With r2SCAN meta-GGA, we obtain for a N_i^{0} center in La3Sc2Ge3 (P63/mcm) (periodic cell with 32 atoms) a near-Fermi-level density of states (DOS, window half-width ≈ 0.4 eV) of 0.857 states/eV per atom.

Calculations on a Pd_Ge center (site 1 of 3) in IrGe4 (P3121) (1 out of 24) with r2SCAN meta-GGA yield a near-Fermi-level density of states (DOS, window half-width ≈ 0.4 eV) of 0.277 states/eV per atom.

With DFT-LDA, we obtain for NbMo3S2Se6 (P3m1) a near-Fermi-level density of states (DOS, window half-width ≈ 0.4 eV) of 0.239 states/eV per atom.

Calculations on a N_i^{0} center in Al5N4P (I-4m2) (periodic cell with 50 atoms) with r2SCAN+rVV10 yield a near-Fermi-level density of states (DOS, window half-width ≈ 0.4 eV) of 0.057 states/eV per atom.

With DFT (PBEsol), we obtain for HfZr5VSb2 (Amm2) a near-Fermi-level density of states (DOS, window half-width ≈ 0.4 eV) of 0.846 states/eV per atom, a Voigt–Reuss–Hill shear modulus of 50.91 GPa, an aggregate Young's modulus Y (VRH) of 133.3 GPa, a maximum zone-centre phonon frequency ω_max of the modelled cell of 253.9 cm^-1, an enthalpy of mixing ΔH_mix from the P-62m end members Zr6VSb2 and Hf6VSb2 of 9.777 meV/atom and a Poisson's ratio from the Hill-averaged bulk and shear moduli of 0.309.

Calculations on CoPd (Pmma) with DFT-LDA yield a near-Fermi-level density of states (DOS, window half-width ≈ 0.4 eV) of 1.188 states/eV per atom, a spin polarization around the Fermi energy of -73.98 % and a largest local spin magnetic moment μ_spin of 1.812 μ_B. In the lab, CoPd (alloy, Fm-3m) shows an ordered moment of 2 μB (for Co, neutron diffuse scattering).

Calculations on a W_V center in Sc2VNi9 (P4/mmm) (1 out of 4) with r2SCAN meta-GGA yield a near-Fermi-level density of states (DOS, window half-width ≈ 0.4 eV) of 0.602 states/eV per atom.

With DFT (PBEsol), we obtain for a V_Ge^{0} center in Ni5GeSi (P4/mmm) (periodic cell with 28 atoms) a near-Fermi-level density of states (DOS, window half-width ≈ 0.4 eV) of 1.091 states/eV per atom.

Calculations on vanadium incorporated on the copper sublattice in Cu3AsS4 (P-43m) (1 out of 12) with optPBE-vdW yield a near-Fermi-level density of states (DOS, window half-width ≈ 0.4 eV) of 0.344 states/eV per atom.

Calculations on SrInSn4 (Immm) with DFT (PBEsol) yield a near-Fermi-level density of states (DOS, window half-width ≈ 0.4 eV) of 0.445 states/eV per atom.

Calculations on a neutral Pt-on-La antisite (14-fold site) in La3Pt2 (R-3) (30-atom cell) with r2SCAN meta-GGA yield a near-Fermi-level density of states (DOS, window half-width ≈ 0.4 eV) of 0.828 states/eV per atom.

With DFT (PBEsol), we obtain for a Zn_Si center (next to 6 Ni and 2 Si) in PtNi3Si4 (P21/m) (1 out of 16) a near-Fermi-level density of states (DOS, window half-width ≈ 0.4 eV) of 0.262 states/eV per atom.

With r2SCAN+D3(BJ)-ATM, we obtain for a V_Zn^{0} center in Ti3ZnC2 (P63/mmc) (periodic cell with 48 atoms) a near-Fermi-level density of states (DOS, window half-width ≈ 0.4 eV) of 0.445 states/eV per atom.

Calculations on a V_Pd^{0} center (site 3 of 3) in Pd5Au (C2/m) (periodic cell with 36 atoms) with r2SCAN meta-GGA yield a near-Fermi-level density of states (DOS, window half-width ≈ 0.4 eV) of 1.487 states/eV per atom.

With DFT (PBEsol), we obtain for Ta9Re2Si16 (C2) (middle dopant–dopant configuration) a near-Fermi-level density of states (DOS, window half-width ≈ 0.4 eV) of 0.381 states/eV per atom and a pair interaction energy (negative = attractive) of -0.948 eV.

With rVV10, we obtain for a V_Se^{0} center (next to 2 Ti and 1 Zr) in Zr2TiSn2Se10 (C2/m) (periodic cell with 30 atoms) a near-Fermi-level density of states (DOS, window half-width ≈ 0.4 eV) of 0.370 states/eV per atom.

With HSE06 hybrid DFT, we obtain for a neutral W-on-Ti antisite in TiTaW2 (P4mm) (32-atom cell) a near-Fermi-level density of states (DOS, window half-width ≈ 0.4 eV) of 0.811 states/eV per atom.

Calculations on PtTaNbTe6 (Cm) with vdW-DF-C09 yield a near-Fermi-level density of states (DOS, window half-width ≈ 0.4 eV) of 0.312 states/eV per atom.

Calculations on Co substituting for Cr in TiCr2 (Fd-3m) (25% Co) with r2SCAN+rVV10 yield a near-Fermi-level density of states (DOS, window half-width ≈ 0.4 eV) of 1.065 states/eV per atom.

Calculations on YRh2Sn (I4/mmm) with DFT (PBEsol) yield a near-Fermi-level density of states (DOS, window half-width ≈ 0.4 eV) of 0.449 states/eV per atom.

With DFT (PBEsol), we obtain for an As_Al center in B8 aluminium phosphide (1 out of 18) a near-Fermi-level density of states (DOS, window half-width ≈ 0.4 eV) of 0.187 states/eV per atom.

Calculations on Co4Si3Ge (Cm) with M06-SX yield a near-Fermi-level density of states (DOS, window half-width ≈ 0.4 eV) of 0.259 states/eV per atom.

Calculations on a V_Fe^{0} center (next to 4 Ni, 4 Pd and 4 Pt) in Fe2Pt2PdNi3 (P4mm) (periodic cell with 32 atoms) with rev-vdW-DF2 yield a near-Fermi-level density of states (DOS, window half-width ≈ 0.4 eV) of 0.963 states/eV per atom, a spin polarization around the Fermi energy of -46.05 %, a M_tot per cell of 32.59 μ_B and a largest local spin magnetic moment μ_spin of 3.058 μ_B.

With r2SCAN+SOC, we obtain for a Nb_Zr center in HfZrAsP (P63mc) (1 out of 8) a near-Fermi-level density of states (DOS, window half-width ≈ 0.4 eV) of 0.268 states/eV per atom.